First-principles data

formula & space group & system & functional & remark & result & experiment \\
\hline
AgCd2GaSe4 & I-42m & - & HISS & - & computed band gap 1.80 eV & AgCd2GaSe4 (Pmn21): band gap = 1.7 eV (293 K, optical absorption edge) \\
(110) TiSe surface & Pnma, no. 62 & 6.0 Å film & r²SCAN+SOC & doubtful: it includes the strain energy of another functional's geometry & surface energy per unit area 1.11 J/m2 & - \\
Zr$_{4}$C$_{3}$P & P6$_{3}$/mmc, no. 194 & neutral H at an interstitial site, 48-atom cell, from the pure elements & DFT (r2SCAN) & - & E$_{form}$ 0.84 eV & - \\
Sr$_{2}$SiO$_{4}$ & Fddd, no. 70 & - & DFT-PBEsol & - & formation energy -3.09 eV atom⁻¹ & Sr2SiO4 (phase not stated): formation enthalpy = -2304.5 kJ/mol (298 K) \\
AcHO2 & P21 & (100) surface, 4.2 Å film & MS2 & doubtful: it includes the strain energy of another functional's geometry & surface energy per unit area 0.52 J/m2 & - \\
YScAsSe & R3m & neutral Sc vacancy, 28-atom cell, from the pure elements & DFT (r2SCAN) & - & E$_{form}$ 2.86 eV & - \\
Ti2CAs & R-3m & (11-20) surface, 9.5 Å film & DFT (LDA) & doubtful: it includes the strain energy of another functional's geometry & surface energy per unit area 2.27 J/m2 & - \\
(110) TaTcIrAl surface & F$\bar{4}$3m, no. 216 & 8.7 Å film & r²SCAN+SOC & - & work function 4.69 eV & - \\